Calculated properties

At the DFT (PBEsol) level, Ge-IV shows a density of states within about 0.2 eV of the Fermi energy of 0.241 states/eV per atom.
According to DFT (PBEsol), In4TeSeS2 [Pm] (biaxially strained by -2.25% in the (001) plane, cell otherwise fixed) has an average distance from each atom to its closest neighbor of 2.597 Å, a d_min(Te–first shell) of 2.809 Å and a maximum distance from Te to its first-shell neighbors of 2.879 Å.
According to DFT (LDA), AlBC [P-6m2] has a cell volume per atom of 9.3 Å³ per atom.
According to PET-MAD-S 1.6 (machine-learned potential), Ta5MoN6 [P-6m2] (+1.2% biaxial strain parallel to (0001)) has a cell volume per atom of 10.9 Å³ per atom.
At the DFT (LDA) level, hexagonal GeSb4Te7 (uniaxially strained by -0.5% along [0001]) shows a strain energy of 0.104 meV atom⁻¹ and a σ (uniaxial, tension positive) of -0.217 GPa.
At the SevenNet-0 (machine-learned potential) level, AlB2-type TiB2 [P6/mmm] (remark: without LO-TO splitting) shows an ω_max(Γ) of 788 cm^-1.
At the hybrid DFT (HSE06) level, rock-salt SrS [Fm-3m] (+3.6% biaxial strain in the (110) plane) shows a calculated minimum vertical band gap of 3.830 eV. When unstrained SrS (NaCl structure, Fm-3m) is measured, the smallest direct gap is 4.83 eV (2 K, at X).
According to rigid-ion Morse (force field), ScAl3O6 [Cm] (+1% biaxial strain parallel to (100)) has a strain energy of 0.445 meV atom⁻¹ and a half-trace of the in-plane stress tensor (compression negative) of 0.753 GPa.
At the CHGNet 0.3.0 (machine-learned potential) level, CaCu5-type LaCu5 shows a cell volume per atom of 15.8 Å³ per atom.
According to DFT (PBE), Fe3RhN [Pm-3m] (-1.6% biaxial strain in the (111) plane) has a magnetization M of 1.35 μB per atom. In the lab, unstrained Fe3RhN (Pm-3m) shows a saturation moment per atom of 1.66 μB (powder, saturation magnetisation).
At the r2SCAN+SOC level, ZnCdHgSe3 [P3m1] shows a direction-averaged hole mass mh (harmonic mean) of 0.097 m0.
At the optB88-vdW level, SnO [Pmn2_1] shows a B0 of 16 GPa. When SnO (P4/nmm) is measured, the bulk modulus is 35 GPa (powder, energy-dispersive X-ray diffraction under pressure).
According to AM05, La2YAl3O9 [P-3m1] (+1.6% uniaxial strain along [11-20]) has a me* of 0.51 m0.
At the MACE-MPA-0 (machine-learned potential) level, Na6S5O [P3] shows a lowest optical phonon frequency at Γ (imaginary shown as negative) of 61.00 cm^-1.
According to DFT (PBEsol), TiSi2-type RuAl2 (remark: without LO-TO splitting) has an ω_max(Γ) of 470 cm^-1.
According to GW (G0W0 from PBE), WMo2S6 [Cm] has a calculated minimum vertical band gap of 1.670 eV.